At the DFT-r2SCAN level, La$_{2}$Rh$_{2}$Au [Cmmm] shows a lattice constant a of 3.981 Å, a lattice constant b of 14.97 Å, a lattice constant c of 3.894 Å, a density of 9.738 g/cm³, a mean distance to the nearest neighbour of 2.783 Å and a shortest distance between two atoms of 2.727 Å. At the DFT-r2SCAN level, MgGa [Cmcm] shows a lattice constant a of 3.992 Å, a lattice constant b of 9.666 Å and a lattice constant c of 4.077 Å. According to rVV10, Pb$_{\mathrm{Sn}}$ (site 2 of 2) in Sn$_{3}$Ge$_{2}$Se$_{10}$ [P$\bar{3}$m1] (1 in 9) has a lattice constant a of 3.949 Å, a lattice constant c of 28.12 Å, a mean distance from the doped site to its 6 nearest neighbours of 2.920 Å and a change in volume per atom of -0.305 %. According to DFT-r2SCAN, Ni$_{\mathrm{Cu}}$ (site 1 of 5) in AuCu$_{5}$Sn$_{3}$Bi$_{3}$ [P3m1] (1 in 15) has a lattice constant a of 4.285 Å, a lattice constant c of 15.57 Å, a mean distance from the doped site to its 8 nearest neighbours of 2.663 Å and a change in volume per atom of -0.516 %. According to DFT-r2SCAN, Sn$_{\mathrm{Ga}}$ (site 1 of 8) in Ga$_{8}$P$_{2}$As$_{3}$Sb$_{3}$ [Pm] (1 in 16) has a lattice constant a of 8.276 Å, a lattice constant b of 4.132 Å, a lattice constant c of 11.64 Å, a mean distance from the doped site to its 4 nearest neighbours of 2.687 Å and a change in volume per atom of 2.317 %. According to DFT-r2SCAN, Te$_{\mathrm{Ta}}$ in trirutile Ta$_{2}$VO$_{6}$ (1 in 8) (remark: not the ground state) has a lattice constant a of 4.760 Å, a lattice constant c of 9.257 Å, a mean distance from the doped site to its 6 nearest neighbours of 2.148 Å and a change in volume per atom of 1.088 %. At the DFT-r2SCAN level, Hf$_{2}$ZrW$_{3}$C$_{6}$ [C2/m] shows a lattice constant a of 16.48 Å, a lattice constant b of 3.173 Å and a lattice constant c of 5.513 Å. At the DFT-PBEsol level, Ba$_{3}$Ag$_{4}$Sn$_{2}$ [C2/m] shows a lattice constant a of 12.38 Å, a lattice constant b of 4.802 Å, a lattice constant c of 9.450 Å, a density of 6.525 g/cm³, a mean distance to the nearest neighbour of 3.013 Å and a β of the conventional cell of 101.7 °. According to DFT-PBEsol, a (001) slab of NiSi (about 11 Å thick) has a lattice constant a of 3.376 Å, a lattice constant b of 5.082 Å, a mean distance to the nearest neighbour of 2.259 Å and a height between the outermost atoms of 9.515 Å. According to DFT-r2SCAN, TiCrC [P-62m] has a lattice constant a of 5.887 Å and a lattice constant c of 3.048 Å. At the DFT-r2SCAN level, W$_{3}$Mo [C2/m] shows a lattice constant a of 10.50 Å, a lattice constant b of 8.956 Å and a lattice constant c of 2.738 Å. According to DFT-r2SCAN, Sn$_{\mathrm{V}}$ in V$_{2}$W$_{3}$N$_{5}$ [P$\bar{6}$m2] (1 in 8) has a lattice constant a of 2.831 Å, a lattice constant c of 14.09 Å, a mean distance from the doped site to its 6 nearest neighbours of 2.239 Å and a change in volume per atom of 2.436 %. According to DFT-r2SCAN, CaAuIn [Pnma] has a lattice constant a of 7.371 Å, a lattice constant b of 4.600 Å, a lattice constant c of 8.445 Å, a density of 8.162 g/cm³, a mean distance to the nearest neighbour of 2.911 Å and a shortest distance between two atoms of 2.797 Å. Measurements on it find a = 7.382, b = 4.594, c = 8.394 Å (diffraction, on the paper's own axes). At the DFT-r2SCAN level, TiPdAu6 [C2/m] shows a lattice constant a of 8.982 Å, a lattice constant b of 4.088 Å and a lattice constant c of 8.304 Å. At the DFT-PBEsol level, Hf$_{\mathrm{Sr}}$ in SrAuIn$_{2}$Ge [I4mm] (1 in 5) shows a lattice constant a of 4.456 Å, a lattice constant c of 11.83 Å, a mean distance from the doped site to its 16 nearest neighbours of 3.516 Å and a change in volume per atom of -2.427 %. According to DFT-r2SCAN, MoNi2 [I4/mmm] has a lattice constant a of 2.595 Å, a lattice constant c of 10.79 Å, a density of 9.754 g/cm³, a mean distance to the nearest neighbour of 2.510 Å and a shortest distance between two atoms of 2.468 Å.